With rev-vdW-DF2, we obtain for Bi4SSeTe4 (#160) (under uniaxial strain of +2% in the [11-20] direction, other dimensions fixed) an E_strained − E_unstrained of 2.835 meV/atom and a uniaxial stress (tension positive) of 1.414 GPa. Calculations on Fe3CuO (Pm-3m) with r2SCAN (remark: without LO-TO splitting) yield a highest Γ-point phonon frequency of 655 cm^-1. With PBEsol, we obtain for Pd3Bi (I4/mmm) an elastic constant C13 of 137.0 GPa, an elastic constant C33 of 188.5 GPa, an elastic constant C44 of 38.45 GPa, an isotropic Poisson ratio (VRH) of 0.403, a polycrystalline longitudinal elastic wave velocity v_l of 3.866 km s⁻¹ and a S-wave velocity of the polycrystalline material of 1.562 km s⁻¹. With LDA, we obtain for CoAgInBi (Pmn21) (-1.5% uniaxial strain along [100]) a cell volume per atom of 19.4 A^3/atom. Calculations on RuPd3Ge2Si2 (#99) (under biaxial strain of +1.5% in the (001) plane) with PBEsol yield a relative change in the (001) interplanar spacing of -1.325 %. With PBEsol, we obtain for ZrMo2Mn (#216) (with the lattice vectors of TiMo2Mn) a net spin moment of 0.00 Bohr magnetons per atom. Calculations on LaMnGe (#129) (-1% uniaxial strain parallel to [001]) with BEEF-vdW yield a density of electronic states g(E) within roughly 0.2 eV on either side of the Fermi level of 0.874 states/eV per atom, a spin polarization near the Fermi level of -65.30 %, a max. atomic spin moment m_s of 2.191 Bohr magnetons, an E_strained − E_unstrained of 0.386 meV/atom and a uniaxial stress (tension positive) of -0.371 GPa. Measurements on unstrained LaMnGe (P4/nmm) find an ordered moment of 2.41 μB (for Mn, 280 K, neutron powder diffraction). Calculations on Ba2PbTiO6 (#225) with vdW-DF-C09 yield a cell volume per atom of 14.2 A^3/atom. With MS-PBEl, we obtain for Co2Pt7 (P-31m) (on the lattice of Rh2Pt7) a density of electronic states g(E) within roughly 0.2 eV on either side of the Fermi level of 0.810 states/eV per atom, a spin polarization near the Fermi level of -3.82 % and a max. atomic spin moment m_s of 2.217 Bohr magnetons. Calculations on Sc3Ti5N8 (R-3m) (-1% uniaxial strain along [1-100]) with MACE-MPA-0 (machine-learned potential) yield an E_strained − E_unstrained of 1.299 meV/atom and a uniaxial stress (tension positive) of -4.085 GPa. Calculations on Ti4CuTe8 (#216) with mBEEF yield a density of electronic states g(E) within roughly 0.4 eV on either side of the Fermi level of 0.648 states/eV per atom. With BLYP, we obtain for Sr2FeNbO6 (#12) (remark: not the ground state) a cell volume per atom of 13.3 A^3/atom. With LDA, we obtain for high-pressure clinoenstatite (MgSiO3) (C2/c) a computed band gap of 4.73 eV. Experimentally, MgSiO3 (enstatite, Pbca) has a band gap of 8.8 eV (300 K, normal-incidence specular reflectance). With r2SCAN, we obtain for HfGe2SiO8 (#65) a mass per unit volume of 6.848 g cm⁻³, a mean nearest-neighbour (NN) spacing of 1.861 Å, a lattice constant a of 6.209 Å, a lattice parameter b of 6.387 Å, a c-axis length of 5.869 Å and a ⟨d_NN⟩ (Hf site, 6-fold coordination) of 2.037 Å. Calculations on wurtz-kesterite Ag2ZnSiS4 (+1.5% uniaxial strain parallel to [010]) with PET-OMAD-S (machine-learned potential) yield an E_strained − E_unstrained of 0.820 meV/atom and a uniaxial stress (tension positive) of 0.863 GPa. With r2SCAN+rVV10, we obtain for WOF4 (#15) (with the lattice vectors of ReOF4) a mean nearest-neighbour (NN) spacing of 1.802 Å and a ⟨d_NN⟩ (W site, 5-fold coordination) of 1.829 Å.